crystal; space group; system; theory; remark; result; experiment
ZnCo4Si3; R3; -; r2SCAN meta-GGA; -; "density 7.29 g/cc; energy relative to competing phases 31 meV/atom; cohesive energy 4.64 eV/atom; DOS at EF 0.21 per eV per atom"; -
Rh3Ti4; R-3; -; r2SCAN meta-GGA; -; ΔHf -0.71 eV/atom; -
CdNa2Ge2Se6; Cc; -; r2SCAN meta-GGA; -; average volume per atom 27.9 Å^3/atom; volume = 27.11 Å³/atom (296 K, diffraction)
W2Si; Fddd; (133) surface; DFT (PBEsol); -; γ_surf 2.82 J/m2; -
η-Al2NiTi3N; -; (311) surface, non-spin-polarized; r2SCAN meta-GGA; -; γ_surf 2.44 J/m2; -
Zn2SiSe4; I-42m; -; HSE06 hybrid DFT; -; theoretical lowest direct bandgap 3.31 eV; -
La6Pb3N2; I4/mmm; neutral N vacancy, N-rich; r2SCAN meta-GGA; -; energy of formation 3.17 eV; -
Al7Cu5Zr; Imm2; (001) surface; RPBE; -; DFT-RPBE adsorption energy E_ads of Cl -1.394 eV; -
C6ON4; P21/c; -; r2SCAN+rVV10; -; ΔHf 0.56 eV/atom; -
hafnium monoboride; R-3m; -; r2SCAN meta-GGA; -; "density 11.90 g/cc; cohesive energy 7.05 eV/atom; DOS at EF 0.297 per eV per atom"; HfB (cubic, Fm-3m): density = 12.8 g/cm³
Ga3CuAs2Te2; P-4m2; pair: Cu Ga; PET-MAD, in a cluster expansion on structures that the potential relaxed and DFT didn't; or higher; T for full site disorder (MLIP-based CE) 4000 K; -
Ag4Cu3; I4/mmm; (105) surface; r2SCAN meta-GGA; -; γ_surf 1.19 J/m2; -
MnNa6Te4; P63mc; -; r2SCAN+rVV10; -; total magnetic moment per atom 0.00 μB/atom; -
Cu20O8(AsO4)7(PO4); P1; -; r2SCAN+U; -; "maximum magnetic moment on an individual atom 0.71 Bohr magnetons; net magnetization 0.00 T; energy change from FM to the most stable non-FM ordering -9 meV per magnetic atom"; -
FeSiB; Pnnm; -; r2SCAN meta-GGA; -; total magnetic moment per atom 0.00 μB/atom; -
Fe3(SO4)4·14H2O; P-1; -; r2SCAN+rVV10; -; "density 2.30 g/cc; energy relative to competing phases -3 meV/atom; cohesive energy 3.99 eV/atom; DOS at EF 0.23 per eV per atom"; density = 2.2 g/cm³ (roemerite, specific gravity)